Computed values

1. Nb2NiTi (P4mm): PBEsol lowest optical phonon at the zone centre (negative if imaginary) 104.5 cm⁻¹
2. Fe2PdPt5 (I4/mmm): EAM (force field) (remark: not the ground state) elastic constant C44 100.9 GPa, Poisson's ratio (Hill average) 0.370, longitudinal speed of sound in a polycrystal 4.567 km/s, transverse speed of sound in a polycrystal 2.074 km/s, elastic Debye temperature 289.6 K
3. ordered Bi2Se0.5Te2.5 (R-3m), uniaxial [1-100] strain of +1.6%: rVV10 lowest optical phonon at the zone centre (negative if imaginary) 17.57 cm⁻¹
4. KScTe2 (P-421m): MS-B86bl hole mass (harmonic mean over directions) 0.441 m_e
5. CSi6Sn (Pm), -0.75% (100) biaxial strain: GFN1-xTB (tight binding) volume 19 Å³/atom
6. AsCa2Cd2ClS2 (Imm2): r2SCAN electron effective mass 0.21 m_e
7. ordered In0.8Ga0.2P0.4Sb0.6 (R3m): PET-OMAD-S (machine-learned potential) (remark: without LO-TO splitting) highest zone-center phonon 332 cm-1
8. Al2RuW (Amm2): r2SCAN+SOC volume 14 Å³/atom
9. Co2AlSi2 (P-3m1): r2SCAN-L volume 12 Å³/atom
10. Cd3SSe4Sn2 (R3m), at the lattice parameters of Sn2Ge3SSe4: r2SCAN (remark: doubtful: it relaxed to a cell whose proportions differ from the given one's by over 8%; without LO-TO splitting) highest zone-center phonon 208 cm-1
11. LiMgNaTe2 (P3m1): PET-MAD-S 1.6 (machine-learned potential) elastic constant C44 11.10 GPa, Poisson's ratio (Hill average) 0.254, longitudinal speed of sound in a polycrystal 3.372 km/s, transverse speed of sound in a polycrystal 1.937 km/s, elastic Debye temperature 210.9 K
12. CrCs2F5 (P4/mmm): r2SCAN volume 22 Å³/atom
13. CaZrPbO5 (P-1), +2.4% uniaxial strain along [100], other dimensions held: PBEsol (remark: without LO-TO splitting) highest zone-center phonon 664 cm-1
14. Na2O3Pd (C2/m): PBEsol elastic Debye temperature 502.2 K
15. CoKO2 (P4/nmm), -1% (001) biaxial strain: PBEsol (remark: not the ground state) lowest optical phonon at the zone centre (negative if imaginary) 97.38 cm⁻¹
16. LaPtRhY (Amm2): optPBE-vdW density of states within about 0.2 eV of the Fermi level 0.536 states/eV per atom, mean Fermi velocity 4.853 10⁵ m/s
17. SiV (P213): r2SCAN bulk modulus 190 GPa
18. Hf6S5Se (P-62m): PBEsol computed band gap 0.0 eV
19. GaMoO4 (I41md): PBEsol volume 11 Å³/atom
20. AlNbPd (I4mm): r2SCAN density of states within about 0.2 eV of the Fermi level 0.324 states/eV per atom, mean Fermi velocity 5.285 10⁵ m/s, Drude plasma energy (mean over directions) 4.229 eV, Drude plasma energy (in the basal plane) 4.499 eV, Drude plasma energy (along c) 3.628 eV, resistivity times mean free path, ρλ (mean over directions) 16.81 10⁻¹⁶ Ω m²
21. SrCdS2O8 (R-3): r2SCAN computed smallest direct gap 5.456 eV
22. CrB-type BNi: LDA volume 8 Å³/atom [measured: volume 8.02 Å³/atom (diffraction)]
23. Al4PAsSb2 (R3m): HSE06 (remark: without LO-TO splitting) highest zone-center phonon 428 cm-1
24. BCu2GaSe4 (I-4): SevenNet-l3i5+D3(BJ) (machine-learned potential) (remark: without LO-TO splitting) highest zone-center phonon 548 cm-1